Calculated properties

r2SCAN+SOC run on Co1 La2 Mn1 Si6 (Amm2), under biaxial strain of -0.75% in the (001) plane finished: computed band gap = 0.0 eV
DD-RSH-CAM run on TeBiI (P3m1) finished: computed band gap = 1.7 eV; vs experiment: band gap 0.36 eV (trigonal polar layered, optical spectroscopy)
DFT-LDA run on SiS2 (P3221) finished: computed band gap = 2.1 eV
HSEsol run on Au2 Ga1 Mn1 (Fm-3m) finished: computed band gap = 0.0 eV
HISS run on B2 rhodium aluminide finished: computed band gap = 0.0 eV
DD-RSH-CAM run on NO2 (Im-3), at 4 GPa finished: computed band gap = 7.2 eV
PBEsol+DMFT run on RhPt2Cu (Pmmm) finished: computed band gap = 0.0 eV
B3LYP run on Cu1 Li2 P1 (F-43m) finished: computed band gap = 2.4 eV
SG4 run on Cu2GeS2Te (Cm) (remark: doubtful) finished: computed band gap = 0.3 eV
B3PW91 run on Pb1 Si5 (C2/m), +2.4% biaxial (001) strain at constant perpendicular cell length finished: computed band gap = 1.0 eV
DFT (PBEsol) run on Li1 Pb1 Rh1 Ti1 (F-43m), in the LiZrRhPb lattice finished: computed band gap = 0.9 eV
DFT (PBEsol) run on barium aluminum tantalate (Pmmm), in the Pb2AlTaO6 lattice finished: computed band gap = 0.8 eV
HSE06 hybrid DFT run on Cd2 Ge1 N4 Si1 (I-4) finished: computed band gap = 2.5 eV
evGW@r2SCAN run on Bi1 In1 O7 Y2 (Ama2) finished: computed band gap = 3.4 eV
HSE06 hybrid DFT run on Ge1 Sn1 (P-3m1), under biaxial strain of +0.8% in the (0001) plane finished: computed band gap = 0.0 eV
PBEsol+DMFT run on Hf2MoN3 (Immm) finished: computed band gap = 0.0 eV
HSE06 hybrid DFT run on Ba4 O8 Si1 Sn1 (Pm) finished: computed band gap = 4.8 eV
r2SCAN meta-GGA run on Ag1 Cl3 Na2 (Immm), under biaxial strain of +1% in the (001) plane finished: computed band gap = 3.1 eV
HSE06 hybrid DFT run on zinc silicon nitride (R3m) finished: computed band gap = 2.0 eV
HSE06 hybrid DFT run on BaZnTe2O7 (Ama2), at 7.5 GPa finished: computed band gap = 3.8 eV
r2SCAN meta-GGA run on HgTe (F-43m), +0.5% biaxial strain in the (110) plane finished: computed band gap = 0.0 eV; vs experiment: unstrained HgTe (F-43m): band gap 0.0 eV (300 K)
HSE06 hybrid DFT run on B5 P3 Sb2 (R3m) finished: computed band gap = 0.7 eV
r2SCAN meta-GGA run on Pd7Co (Fm-3m) finished: computed band gap = 0.0 eV
DFT (PBEsol) run on NaAuP2 (Cm) (remark: doubtful: the gap is so narrow that the bands may be crossed or inverted) finished: computed band gap = 0.0 eV
HSE06+D3(BJ) run on Ga4BrCl3 (Cm) (remark: doubtful: it relaxed to a cell whose proportions differ from the given one's by over 8%) finished: computed band gap = 1.3 eV
HSE06 hybrid DFT run on GeO2 (Ima2), -1% uniaxial strain along [100] finished: computed band gap = 5.7 eV; vs experiment: unstrained GeO2 (amorphous): optical gap 5.6 eV (absorption edge, fused glass)
DFT (PBEsol) run on ZrNbCGe (P-3m1) finished: computed band gap = 0.0 eV
r2SCAN+rVV10 run on At2 Pb1 (P63mc) finished: computed band gap = 1.9 eV
PBEsol+DMFT run on Ag1 Ca1 H6 Rh1 (F-43m) finished: computed band gap = 2.1 eV
HSE06 hybrid DFT run on Mg3 O5 Zn2 (C2/m), under biaxial strain of +0.75% in the (010) plane finished: computed band gap = 4.3 eV
GAM run on Cl1 O2 Rb1 (C2/c) finished: computed band gap = 2.9 eV
DFT (PBEsol) run on Ge1 S4 Sr1 Zn1 (I-4) finished: computed band gap = 2.0 eV; vs experiment: Ge1 S4 Sr1 Zn1 (orthorhombic, Fdd2): band gap 3.63 eV